Calculated properties

PET-MAD-S 1.6 (machine-learned potential) run on Y5Sn3 in I4/mcm finished: atomic volume = 28 A^3/atom [measured: Y5Sn3 (P63/mcm): volume = 28.03 Å³/atom (diffraction)]
HSE06 run on tetragonal V8Cr(101) surface in I4/mmm, t_film = 8.4 Å (remark: doubtful: it includes the strain energy of another functional's geometry) finished: surface energy σ = 2.8 J m-2